| crystal | symmetry | system | theory | result | measured |
|---|---|---|---|---|---|
| RuCoNiAl | F-43m | - | DFT (PBEsol) | lowest optical phonon at the zone centre (negative if imaginary) 208.1 cm⁻¹ | - |
| monoclinic HfSSe | P2/m | 2D form, 2 layers | DFT-LDA | hole mass (harmonic mean over directions) 0.176 m_e | - |
| monoclinic HfSiO4 | P2_1/c | - | DFT (PBE) | energy of formation -2.86 eV/atom | HfSiO4 (I41/amd): formation enthalpy -2050 kJ/mol (powder, 298 K, drop solution calorimetry) |
| FeTeS | Pmn21 | - | hybrid DFT (HSE06) | calculated smallest direct gap 1.412 eV | - |